Calculated properties

Formula  Space group  Case  Functional  WF [eV]  measured
HfW  Cmmm  (100)-oriented surface, 10.0 Å thin film  DFT (LDA)  3.89  -
MoTe2 (molybdenum ditelluride)  P2_1/m  two-dimensional crystal, 1L nanosheet  DFT-PBE  4.42  MoTe2 (1T' (monoclinic), P21/m): work function = 4.5 eV (film, UPS)